Computed values

| Formula | Symmetry | System | Theory | Remark | Result | expt. |
|---|---|---|---|---|---|---|
| B2 MgAu | Pm-3m | +1.5% biaxial strain in the (111) plane | PET-OMat-S (machine-learned potential) | - | volume per atom 18 Å3/atom | unstrained MgAu (Pm-3m): volume 17.31 Å³/atom (diffraction) |
| Pt2 Si3 | P6₃/mmc, No. 194 | -1% axial strain in the [1-100] direction | PBE | - | lattice constant a 3.916 angstrom; c 12.10 angstrom; D_calc 9.720 g cm⁻³; ⟨d_NN⟩ 2.474 angstrom; shortest center-to-vertex distance in the Pt coordination polyhedron 2.430 angstrom; maximum first-shell bond length around platinum 2.731 angstrom | Pt2 Si3 (P63/mmc): a = 3.841, c = 11.924 Å (film, X-ray diffraction) |
| anatase HfO₂ | - | - | PBEsol | doubtful: it includes the strain energy of another functional's geometry | energy relative to the fluorite phase -4.75 meV/atom | - |
| ZrWS4 | P2/m | - | rev-vdW-DF2 | - | lattice constant a 5.818 angstrom; unit cell dimension b 3.395 angstrom; c 5.911 angstrom; D_calc 5.735 g cm⁻³; ⟨d_NN⟩ 2.462 angstrom; conventional unit-cell parameter β 90.23 deg | - |
| Ru1 Si2 | Fm-3m, No. 225 | in the NiSi₂ lattice | LDA | - | min. optical phonon freq. at Γ (imag. as negative) 366.4 cm⁻¹ | - |
| Ti2N2ClBr | Pmm2 | - | revPBE | doubtful | electron effective mass 0.32 m0 | - |
| ordered Ta₀.₂₅Nb₀.₇₅S₂ | P-6m2, No. 187 | - | r²SCAN+D3(BJ) | - | D_calc 5.076 g cm⁻³; ⟨d_NN⟩ 2.469 angstrom; lattice constant a 3.328 angstrom; c 24.42 angstrom; average Nb-site bond length (6 nearest neighbors) 2.470 angstrom | - |
| PdCoOS | R3m | +2.4% uniaxial strain along [0001], other dimensions held | PBEsol | - | ⟨d_NN⟩ 2.043 angstrom; shortest center-to-vertex distance in the O coordination polyhedron 2.015 angstrom; maximum first-shell bond length around oxygen 2.020 angstrom | - |
| Br1 P1 Pd2 Sb2 | P2₁, No. 4 | - | r²SCAN | - | ΔE_f -0.3 eV atom⁻¹ | - |
| Bi1 Li2 Nb1 O6 | R-3, No. 148 | in the Li₂TaNbO₆ lattice | PBEsol | - | calculated lowest direct bandgap 2.006 eV | - |
| Br1 Cd1 P1 Zn1 | R3m, No. 160 | - | LDA | - | volume per atom 20 Å3/atom | - |
| Au3 Pd3 Sn2 | Pm, No. 6 | - | PET-OMat-S (machine-learned potential) | - | Voigt–Reuss–Hill shear modulus 16.37 GPa; Young's modulus E in the Hill approximation 46.95 GPa | - |
| ordered GeS₀.₅Se₀.₅Te | C2/m, No. 12 | - | SevenNet-0 (machine-learned potential) | doubtful: it relaxed to a cell whose proportions differ from the given one's by over 8%; without LO-TO splitting | highest-frequency Γ mode without LO–TO splitting 243 cm⁻¹ | - |
| ordered Hf₀.₂₅Zr₀.₇₅O₂ | Amm2, No. 38 | +0.5% (010) biaxial strain | PBEsol | - | volume per atom 11 Å3/atom | - |
| zinc-blende Si₀.₅Sn₀.₅ | - | - | optB88-vdW | - | calculated bandgap 0.2 eV | - |
| Cr2PAs | P-6m2 | at 3 GPa | PBE | - | lattice constant a 3.481 angstrom; c 5.529 angstrom; D_calc 6.005 g cm⁻³; ⟨d_NN⟩ 2.420 angstrom; shortest center-to-vertex distance in the As coordination polyhedron 2.480 angstrom; maximum first-shell bond length around arsenic 2.480 angstrom | - |